Simulation summary

At the DFT-HSE06 level, a P dopant on a Hg site in zinc-blende HgSe (space group F4̄3m) (1 in 16) shows a calculated widest gap near the Fermi level of 0.571 eV and a calculated gap between filled and empty levels of 0.000 eV. In the lab, undoped HgSe (F-43m) shows a band gap of 0.0 eV (zero-gap material).

According to r2SCAN+D3(BJ)-ATM, SrCaS2O8 (space group P-3m1) has a calculated widest gap near the Fermi level of 5.966 eV and a calculated gap between filled and empty levels of 5.966 eV.

At the DFT-HSE06 level, a neutral Cl vacancy defect in PdK₂F₃Cl (space group Amm2) (28-atom cell) (remark: doubtful) shows a calculated widest gap near the Fermi level of 2.570 eV.

At the DFT-HSE06 level, Ga₆PAs₅ (space group P4̄m2) shows a calculated widest gap near the Fermi level of 1.611 eV and a calculated gap between filled and empty levels of 1.611 eV.

At the DFT-HSE06 level, Sn substituting for Nb in rhombohedral KNbO3 (space group R3m) (1 in 7) shows a calculated widest gap near the Fermi level of 3.410 eV, a calculated gap between filled and empty levels of 0.000 eV, a net spin moment of the cell of 0.999 μB and a largest spin moment on one atom of 0.095 μB.

According to DFT-PBEsol, a neutral H vacancy defect in Cs₄HF₃ (space group Pm3̄m) (32-atom cell) has a calculated widest gap near the Fermi level of 2.013 eV and a calculated gap between filled and empty levels of 0.201 eV.

According to r2SCANh, In₅P₂Sb₃ (space group Cm) has a calculated widest gap near the Fermi level of 0.254 eV and a calculated gap between filled and empty levels of 0.254 eV.

At the DFT-PBEsol level, a neutral In vacancy defect (site 2 of 2) in PbIn₂CaBr₆ (space group R3) (30-atom cell) shows a calculated widest gap near the Fermi level of 1.742 eV and a calculated gap between filled and empty levels of 0.189 eV.

According to LDA+U, Ni substituting for Mg in MgO (space group Fm-3m) (1 in 27) has a calculated widest gap near the Fermi level of 3.479 eV and a calculated gap between filled and empty levels of 3.479 eV. As measured, undoped MgO (rock-salt, Fm-3m) has a band gap of 8.0 eV (approximate value).

At the DFT-HSE06 level, W substituting for Pt (site 3 of 3) in PtS (space group P42/m) (1 in 16) shows a calculated widest gap near the Fermi level of 0.342 eV, a calculated gap between filled and empty levels of 0.307 eV, a net spin moment of the cell of 4 μB and a largest spin moment on one atom of 2.525 μB. Experimentally, undoped PtS (P42/mmc) has an optical gap of 0.8 eV (298 K).

According to DD-PBE0, a N dopant on an O site (site 3 of 5) in MoZnO₄ (space group C2/m) (1 in 16) has a calculated widest gap near the Fermi level of 3.812 eV, a calculated gap between filled and empty levels of 3.812 eV, a net spin moment of the cell of 1 μB and a largest spin moment on one atom of 0.702 μB. Measurements on MoZnO4 (P2/c) find an optical gap of 3.17 eV (at an unstated temperature, by optical absorption, on a powder of microcrystals).

At the DFT-r2SCAN level, GeSb4STe6 (space group P-3m1) shows a calculated widest gap near the Fermi level of 0.317 eV and a calculated gap between filled and empty levels of 0.317 eV.